Simulation summary

[revPBE] FePI (space group No. 31), uniaxially strained by +2% along [010], zero transverse strain (remark: without LO-TO splitting): highest-frequency Γ mode without LO–TO splitting = 386 1/cm
[SCAN] iron boride FeB4 (space group No. 58): cell volume per atom = 7.1 A^3/atom; vs observed: volume 7.28 Å³/atom (diffraction)
[SCAN] TiMnO3-I, uniaxial [0001] strain of +1%: orientationally averaged effective hole mass (harmonic average) = 2.504 m_e, maximum local spin moment = 4.410 μ_B; vs observed: unstrained TiMnO3 (I, R-3): ordered moment 4.55 μB (for Mn, neutron diffraction)
[optB88-vdW] Hg5Se4Te (space group I-4m2), +1% uniaxial strain along [100]: computed energy gap = 0.00 eV
[DFT-PBE] Cu-Pt compound Cu2Pt3 (space group No. 164): (ρλ)_c = 6.708 10⁻¹⁶ Ω m²
[RPBE] gold indium antimonide Au4InSb (space group No. 216), at 6 GPa: cell volume per atom = 20.6 A^3/atom
[PBE+D3(BJ)] TiSSe (space group No. 156): electronic density of states near the Fermi level (within about 0.2 eV) = 0.252 states/eV per atom, average band velocity magnitude at EF = 3.669 10⁵ m/s, GH = 30.75 GPa, modulus of elasticity (Hill average) = 74.15 GPa, C11 = 125.2 GPa, C12 = 26.48 GPa
[DFT-PBEsol] AlBaSiH (space group No. 156), +2% (10-10) biaxial strain: lowest zone-center optical phonon frequency (negative if imaginary) = 136.4 1/cm
[AM05] hafnium niobium nitride HfNb2N3 (space group No. 123): electronic density of states near the Fermi level (within about 0.4 eV) = 0.435 states/eV per atom
[DFT-PBEsol] gallium aluminum nitride GaAlN2 (space group No. 31), at 4 GPa: computed Eg (direct) = 3.037 eV
[PBE+D4] Sr-Cd-Ag compound SrCd2Ag (space group No. 123): average band velocity magnitude at EF = 5.660 10⁵ m/s
[PW91+SOC] PbSi2C2Sn (space group No. 156): computed energy gap = 0.00 eV
[DFT-PBEsol] wurtzite SiGe, uniaxially strained by +2.4% along [11-20], zero transverse strain: lowest zone-center optical phonon frequency (negative if imaginary) = 65.07 1/cm
[MACE-MPA-0 (machine-learned potential)] La-In compound LaIn6 (space group No. 125): GH = 12.23 GPa, modulus of elasticity (Hill average) = 33.72 GPa, C11 = 67.10 GPa, C12 = 31.34 GPa, C13 = 35.48 GPa, C33 = 81.07 GPa
[PW91] Ta-Nb-W compound TaNbW2 (space group No. 216): electronic density of states near the Fermi level (within about 0.2 eV) = 0.698 states/eV per atom, average band velocity magnitude at EF = 6.823 10⁵ m/s
[r²SCAN+SOC] In2Ga3N5 (space group R3m): computed energy gap = 0.53 eV; vs observed: In2Ga3N5 (alloy, P63mc): band gap 2.05 eV (film, optical transmission)